Computed values

PET-OMat-S (machine-learned potential) run on Sr2MgSe3 (Immm) finished: ΔHf = -1.72 eV per atom
DFT-r2SCAN run on Cd3Be2Se5 (Imm2) finished: cell volume per atom = 23.5 Å^3/atom
DFT-HSE06 run on Ca2LaAsO6 (P21/c) finished: computed energy band gap = 4.79 eV
DFT-PBEsol run on Ba3Sr3Zn2CdGa3 (Imm2) finished: ΔHf = -0.27 eV per atom
DFT-HSE06 run on CaVAsO6 (P312) finished: cell volume per atom = 11.7 Å^3/atom
DFT-HSE06 run on β-Ti3Au (Pm-3n) finished: computed energy band gap = 0.00 eV [experiment: band gap = 0 eV (A15, a metal, no gap)]
MACE-MPA-0 (machine-learned potential) run on NbRuFeIn (F-43m) finished: cell volume per atom = 15.6 Å^3/atom
DFT-PBEsol run on Cu3AuSn6 (R-3m) finished: D(E) averaged from about 0.2 eV below to about 0.2 eV above EF = 0.412 states/eV per atom
DFT-PBEsol run on CuFePb (P4/nmm), at the lattice parameters of CuFeSb finished: D(E) averaged from about 0.2 eV below to about 0.2 eV above EF = 0.649 states/eV per atom, degree of spin polarisation around EF = -32.94 %, largest atomic spin magnetic moment = 2.185 μ_B, μ_orb of the most magnetic element = 0.052 μ_B
DFT-PBEsol run on Ti4AlC2N3 (R3m) finished: cell volume per atom = 9.4 Å^3/atom
DFT-PBEsol run on Na2Ba2UO2S4 (P-1), +4.5% biaxial strain in the (001) plane finished: cell volume per atom = 23.9 Å^3/atom [experiment: unstrained Na2Ba2UO2S4 (P-1): volume = 22.92 Å³/atom (100 K, diffraction)]
SevenNet-0 (machine-learned potential) run on Ti2GeSiO8 (I-4) finished: bulk modulus = 199 GPa